Crystal  Space group  Case  Theory  Remark  Result  expt.
Mg4TeS3  Pmn21  -  HSE06 hybrid DFT  -  theoretical band gap 3.8 eV  -
CoPt2Sn3(10-10)  P6_3/mmc, #194  -  the study of a molecule's splitting in DFT (RPBE, on a path from the gas that only a learned potential relaxed)  on (10−10)  barrier to splitting gaseous O2 in RPBE 0.00 eV  -
hcp copper  P6_3/mmc, #194  without spin polarization  r2SCAN meta-GGA  -  volume 11 Å³/atom  Cu (Fm-3m): volume 11.81 Å³/atom (diffraction)
BaSr2RhPd2B3N3  P-4m2, #115  -  r2SCAN meta-GGA  -  energy of formation -0.9 eV/atom  -
orthorhombic calcium titanium oxide  -  -  r2SCAN meta-GGA  -  bulk modulus 191 GPa  bulk modulus 180.6 GPa (X-ray diffraction in a diamond-anvil cell)
La6O8(O2)  C2/m, #12  -  HSE06 hybrid DFT  -  theoretical band gap 5.1 eV  -
Mg16SnSi7O32  Cm, #8  -  r2SCAN0  -  theoretical band gap 6.7 eV  -
Y4RhSe3  Cmcm, #63  -  r2SCAN meta-GGA  -  shear modulus 32 GPa; Young's modulus 82 GPa  -
Re3Ir4  P6_3/m, #176  -  r2SCAN meta-GGA  -  shear modulus 225 GPa; Young's modulus 568 GPa  -
Nb3W2Si3C(10-10)  P6_3/mcm, #193  -  r2SCAN+rVV10  -  surface energy 2.6 J/m2  -
Be13C5N2  Pnma  -  r2SCAN meta-GGA  -  density 2.50 g/cm³; energy above competing phases 33 meV/atom; cohesive energy 5.32 eV/atom  -
NaHgAs7O18  R3m  -  a fit to the RPA's screening (on r2SCAN's bands)  -  inverse range of the screening 1.41 Å⁻¹  -
Cd6ZnSb2Te4(106)  C2/c, #15  -  r2SCAN+rVV10  -  surface energy 0.4 J/m2  -
Tl4Al2SiTe2S5  P-1, #2  -  r2SCAN+rVV10  -  density 5.84 g/cm³; energy above competing phases 26 meV/atom; cohesive energy 3.76 eV/atom  -
Co3NiAlSi3  P1  (021) surface  RPBE  -  adsorption energy of C by RPBE 1.89 eV  -
MoRe2B(001)  Cmcm, #63  -  r2SCAN meta-GGA  -  surface energy 3.6 J/m2  -
NdThB2CN3(01-12)  R32, #155  -  r2SCAN meta-GGA  4f levels left out  ionization energy 2.5 eV  -
SrCaHf2O6  R-3  -  r2SCAN meta-GGA  -  volume 14 Å³/atom  -
GaAl3O6  Pc, #7  -  HSE06 hybrid DFT  -  volume 9 Å³/atom  -
NiSn  P6_3/mmc, #194  -  r2SCAN meta-GGA  -  shear modulus 55 GPa; Young's modulus 143 GPa  -
CuHgInTe3  Cm, #8  -  r2SCAN+rVV10  -  shear modulus 18 GPa; Young's modulus 48 GPa  -
Ti8P9(0001)  P-3m1, #164  slab: large  BEEF-vdW, on RPBE's structures  -  adsorption energy of CO by BEEF-vdW -0.20 eV  -
CsAgZrS3(010)  Cmcm, #63  -  r2SCAN+rVV10  -  surface energy 0.5 J/m2  -
Li3Ga7N8(001)  Pmc2_1, #26  -  r2SCAN meta-GGA  may be polar  surface energy 0.9 J/m2  -
monazite-type lead(II) chromate  -  -  r2SCAN meta-GGA  -  net moment 0.0 μB/atom  -
Bi2Cr5O18  P1, #1  -  HSE06 hybrid DFT  -  theoretical band gap 3.0 eV  -
LaRu2C2  Fddd  -  r2SCAN meta-GGA  -  density 8.59 g/cm³; energy above competing phases 39 meV/atom; cohesive energy 6.54 eV/atom; states at Fermi level 0.51 per eV per atom  -
Ca3AlN3(100)  P2_1/c, #14  -  the study of adsorption in HSE06+D4 (starting from r2SCAN+rVV10's structures)  -  adsorption energy of O by HSE06+D4 0.25 eV; adsorption energy of S by HSE06+D4 -2.34 eV; adsorption energy of O less that of S by HSE06+D4 2.59 eV  -
diarsenic trisulfide (As2S3)  I2_13, #199  (100) surface  r2SCAN+rVV10  -  surface energy 0.3 J/m2  -
BaCa10Y2Hf16Cu6Te12Se  P4/mmm, #123  -  r2SCAN meta-GGA  -  density 7.39 g/cm³; cohesive energy 4.92 eV/atom; states at Fermi level 0.36 per eV per atom  -
Al2CO  I-42d  -  HSE06 with spin-orbit coupling  -  excess of the least direct gap over the band gap by HSE06 with spin-orbit coupling 0.44 eV; narrowing of HSE06's band gap by spin-orbit coupling 0.00 eV  -
CaIr2P2(10-11)  P3_221, #154  -  r2SCAN meta-GGA  -  surface energy 1.4 J/m2  -